Computed values

r2SCAN+D3(BJ)-ATM predicts that monoclinic Na₂HgSiS₃Te in Cm has a volume per atom of 25 A^3/atom. PET-OMat-S (machine-learned potential) predicts that VNb5N3 in Cm has a volume per atom of 13 A^3/atom. DFT-LDA predicts that trigonal KTlS in P3m1 has a volume per atom of 29 A^3/atom. vdW-DF3-opt1 predicts that monoclinic ZrTeSeCl₂ in Cm has a volume per atom of 25 A^3/atom. r2SCAN meta-GGA gives monoclinic Ga₃AlAs₄ in Pm a volume per atom of 23 A^3/atom. SevenNet-0 (machine-learned potential) predicts that cubic Ba₄C₃F in Pm3̄m has a volume per atom of 26 A^3/atom. r2SCAN+rVV10 gives cubic MgZrMn₄ in F4̄3m a volume per atom of 13 A^3/atom. r2SCAN meta-GGA predicts that tetragonal CaPtNiSi₂ in I4̄m2 has a volume per atom of 16 A^3/atom. PET-OMAD-S (machine-learned potential) predicts that β-nickel diarsenide has a volume per atom of 16 A^3/atom. Experiment gives NiAs2 (Pnnm) a volume of 16.29 Å³/atom (diffraction). SevenNet-0 (machine-learned potential) predicts that orthorhombic LaYMo₂N₆ in Amm2 has a volume per atom of 15 A^3/atom. DFT (PBEsol) gives ScInAl2O6 in P-3m1 a volume per atom of 11 A^3/atom. AM05 predicts that hexagonal AgYZn₄ in P6/mmm has a volume per atom of 17 A^3/atom. SevenNet-l3i5+D3(BJ) (machine-learned potential) gives orthorhombic mercury(II) metavanadate in Amm2 a volume per atom of 18 A^3/atom. Measurements on HgV2O6 (Pbca) find a volume of 11.81 Å³/atom (diffraction). r2SCAN meta-GGA gives triclinic K₆B₂Sb₂AsP in P1 a volume per atom of 34 A^3/atom. DFT (PBEsol) gives orthorhombic lanthanum monoxide in Fddd a volume per atom of 24 A^3/atom. AM05 gives rhombohedral lanthanum gallate in R3̄c a volume per atom of 12 A^3/atom. As measured, it has a volume of 11.91 Å³/atom (diffraction). MACE-MPA-0 (machine-learned potential) predicts that L10 manganese aluminum has a volume per atom of 13 A^3/atom. HSE06 hybrid DFT gives CdBi3N in Pm-3m a volume per atom of 24 A^3/atom. optB88-vdW gives cubic Mg₂Sc₆N in Fm3̄m a volume per atom of 21 A^3/atom. DFT (PBEsol) predicts that Sc4PdNi2Cu in R-3m (+1% biaxial strain in the (10-10) plane) has a volume per atom of 16 A^3/atom. r2SCAN meta-GGA gives Ba4MgSe5 in R-3m a volume per atom of 33 A^3/atom. r2SCAN meta-GGA predicts that L21 CrCo₂Al ((001) plane strained biaxially by -1%) has a volume per atom of 11 A^3/atom. DFT (PBEsol) gives trigonal GaAl₂P₃ in P3m1 a volume per atom of 20 A^3/atom. mBEEF predicts that cubic PtAg₃ in Pm3̄m has a volume per atom of 16 A^3/atom.